DFT results

Y2C (space group R-3m, no. 166), +3% uniaxial strain along [0001]; r²SCAN; V/N: 23.7 Å^3/atom [experimental value: unstrained Y2C (R-3m): volume 22.71 Å³/atom (diffraction)]